{"formula": "ZrTaN2", "sg": "P3m1", "case": "pressurized to 1.5 GPa", "xc": "optB88-vdW", "density of states within about 0.2 eV of the Fermi level [states/eV per atom]": 0.732, "mean Fermi velocity [10⁵ m/s]": 2.852}
{"formula": "magnesium niobate", "sg": "Cmmm", "xc": "GGA-PBEsol", "formation energy [eV per atom]": -2.79, "experimental value": "MgNb2O6 (Pbcn): formation enthalpy -2576 kJ/mol (powder, DSC heat of reaction of MgO with Nb2O5)"}
{"formula": "TaHf2Y", "sg": "Pmm2", "case": "-2.4% biaxial strain parallel to (001)", "xc": "SCAN", "calculated band gap [eV]": 0.00}
{"formula": "TaLuS2Se2", "sg": "Pm", "case": "at the lattice parameters of InTaS2Se2", "xc": "PBE+D3(BJ)", "calculated band gap [eV]": 0.00}
{"formula": "Pb3SiGe4", "sg": "P3m1", "xc": "PBEsol+D3(BJ)", "remark": "doubtful: it includes the strain energy of another functional's geometry", "formation energy [eV per atom]": 0.32}
{"formula": "CuSiP2", "sg": "I-42d", "case": "(001) in-plane biaxial strain of +2.4%, no out-of-plane cell relaxation", "xc": "DFT-LDA", "calculated band gap [eV]": 0.00}
{"formula": "Sn2PbBaO6", "sg": "Amm2", "xc": "rev-vdW-DF2", "volume [Å³ per atom]": 14.2}
{"formula": "TiSi3C4", "sg": "Pmm2", "xc": "GFN1-xTB (tight binding)", "remark": "without LO-TO splitting", "highest zone-center phonon [cm⁻¹]": 1090}
{"formula": "zinc-blende GaP", "sg": "F-43m", "xc": "GGA-PBE", "volume [Å³ per atom]": 20.9, "experimental value": "volume 20.24 Å³/atom (diffraction)"}
{"formula": "Ru4Nb2TaTi", "sg": "Amm2", "case": "pressurized to 4 GPa", "xc": "r2SCAN meta-GGA", "longest distance from Ta to its first shell of neighbours [Å]": 3.284, "change in volume [%]": -1.548}
{"formula": "W3NbS8", "sg": "Pmm2", "case": "+3.6% biaxial strain parallel to (010)", "xc": "GFN1-xTB (tight binding)", "volume [Å³ per atom]": 17.9}
{"formula": "ordered Sn0.5Ge0.5C", "sg": "Cm", "case": "-0.5% biaxial strain parallel to (001)", "xc": "r2SCAN meta-GGA", "hole mass (harmonic mean over directions) [m_e]": 0.371, "energy relative to the unstrained cell [meV/atom]": 0.978, "mean in-plane stress, positive in tension [GPa]": -2.110}